First-principles data

Crystal & measured & Functional & Calculated energy band gap [eV] \\
\hline
cubic perovskite barium lithium fluoride & optical gap = 10.08 eV (single crystal, VUV absorption edge) & G0W0 with spin-orbit coupling & 10.8 \\